Calculated properties

According to LDA, In2GaAl3As6 in C2/m has a density of states within about 0.4 eV of the Fermi level of 0.355 states/eV per atom.
At the PBEsol level, BaMoP2O8 in C2/m shows a density of states within about 0.4 eV of the Fermi level of 0.244 states/eV per atom, a spin polarisation near the Fermi level of 99.19 % and a largest spin moment on one atom of 1.665 μB. When BaMoP2O8 (C2/m) is measured, the ordered moment is 1.42 μB (monoclinic yavapaiite-type, for Mo, 1.5 K, neutron powder diffraction).